Simulation summary

TASK predicts that AgInTe2 (I-42d, tetragonal) has a computed band gap of 1.07 eV. Measurements on it find a band gap of 0.95 eV (chalcopyrite, thermal gap at 0 K).
r²SCAN gives In2Al2NSb3 (Pmm2, orthorhombic) a density of states within about 0.2 eV of the Fermi level of 0.096 states/eV per atom.
PET-OMat-S (machine-learned potential) predicts that VNi3Se4 (Imm2) has a transverse speed of sound in a polycrystal of 1.521 km/s and an elastic Debye temperature of 189.0 K.
HSE06 gives CdZn2Bi2 (P-3m1, trigonal) a density of states within about 0.2 eV of the Fermi level of 0.238 states/eV per atom.
PET-MAD-S 1.6 (machine-learned potential) gives zircon-type LuVO4 (I41/amd) (-3% biaxial strain in the (001) plane) a volume of 12.2 Å³/atom. In the lab, unstrained LuVO4 (I41/amd) shows a volume of 12.80 Å³/atom (298 K, diffraction).
GGA-PBEsol predicts that Hf3Nb2O10 (R-3m) has a computed band gap of 0.00 eV.
GGA-PBEsol predicts that UWB4 (Cmmm, orthorhombic) has a density of 12.57 g/cm³, a mean distance to the nearest neighbour of 1.982 Å, a lattice constant a of 7.316 Å, a lattice constant b of 9.327 Å, a lattice constant c of 3.603 Å and a mean distance from the W site to its 10 nearest neighbours of 2.369 Å.
PET-OMat-S (machine-learned potential) gives Cu8Sn (I4/mmm, tetragonal) a shear modulus (Hill average) of 38.96 GPa, a Young's modulus (Hill average) of 105.9 GPa, an elastic constant C11 of 189.5 GPa, an elastic constant C12 of 75.32 GPa, an elastic constant C13 of 112.0 GPa and an elastic constant C33 of 153.2 GPa.
r²SCAN gives NbRhAuZn (I-4m2, tetragonal) a volume of 15.5 Å³/atom.
r²SCAN predicts that Sc2O (P-3m1) has an elastic Debye temperature of 518.6 K.
MACE-MPA-0 (machine-learned potential) predicts that Ga3Al5P7As (R3m) has a volume of 21.1 Å³/atom.
HSE06 predicts that Pb3HgTe4 (P-1) (P-1 order) (remark: doubtful: it includes the strain energy of another functional's geometry) has an energy relative to the C2/m order of -1.508 meV/atom.
MACE-MPA-0 (machine-learned potential) gives LaScGeN2O2 (P3m1) a formation energy of -1.76 eV/atom.
MACE-MPA-0 (machine-learned potential) gives SrRuN3 (Cmcm) a volume of 15.3 Å³/atom.
Tersoff (force field) gives SiGe4 (R-3m) (at 3 GPa) a volume of 21.3 Å³/atom.
optB88-vdW gives Ba2Mg4GaSn3 (P-4m2, tetragonal) (+0.5% uniaxial strain along [001]) a computed band gap of 0.00 eV.
r²SCAN gives Cu4Rh (I4/m, tetragonal) a density of states within about 0.2 eV of the Fermi level of 0.427 states/eV per atom.
rev-vdW-DF2 predicts that Cu2CrS4 (I-42m) has a volume of 19.3 Å³/atom.
r2SCAN+rVV10 gives C12H36Cl12O6S6Tc3 (P-1, triclinic) a lowest optical phonon at the zone centre (negative if imaginary) of 28.63 cm⁻¹.
GGA-PBEsol gives Cr2Co2C (R-3m, rhombohedral) a volume of 9.9 Å³/atom.
PET-OMAD-S (machine-learned potential) gives Ga3B2As5 (Imm2, orthorhombic) a formation energy of -0.08 eV/atom.
GGA-PBEsol predicts that HfPo (P63/mmc, hexagonal) has an elastic Debye temperature of 238.8 K.
MACE-MPA-0 (machine-learned potential) predicts that MnCr2SiSe6 (R3, rhombohedral) has an elastic constant C44 of 36.32 GPa, a Poisson's ratio (Hill average) of 0.273, a longitudinal speed of sound in a polycrystal of 4.497 km/s, a transverse speed of sound in a polycrystal of 2.514 km/s and an elastic Debye temperature of 305.0 K.
r²SCAN gives V4W4Sn (Imm2, orthorhombic) a longest distance from Sn to its first shell of neighbours of 3.271 Å.
GGA-PBEsol predicts that TaPt2 (Immm) has a volume of 15.6 Å³/atom. Experiment gives TaPt2 (Cmcm) a volume of 15.90 Å³/atom (diffraction).
HSE06 gives Ta3Co (Cmcm) (remark: doubtful: a missing or small moment may come from starting with too little spin, or none) a formation energy of 0.21 eV/atom.
PET-MAD-S 1.6 (machine-learned potential) predicts that Ti3TaMg2C2 (P3m1, trigonal) has a lowest optical phonon at the zone centre (negative if imaginary) of 52.17 cm⁻¹.
r2SCAN+rVV10 predicts that Zr2PdCu3Al2 (P3m1, trigonal) has a formation energy of -0.50 eV/atom.
PBEsol+DMFT gives Fe5Co2Pt (R3m, rhombohedral) (+1.5% biaxial strain in the (0001) plane) a largest lasting moment of a d shell in the paramagnet of 2.340 μB and a largest instantaneous moment of a d shell of 2.633 μB.
r²SCAN predicts that TaCoIrAl5 (P1) has a volume of 14.4 Å³/atom.
HSE06 predicts that Ca2NbN3 (C2/c) (-2% biaxial strain in the (010) plane) has a computed band gap of 3.21 eV.
GGA-PBEsol gives Ni3AuIn2 (P6/mmm, hexagonal) (-2.4% biaxial strain in the (0001) plane) a density of states within about 0.2 eV of the Fermi level of 0.793 states/eV per atom, an energy relative to the unstrained cell of 18.22 meV/atom and a mean in-plane stress, positive in tension of -7.777 GPa.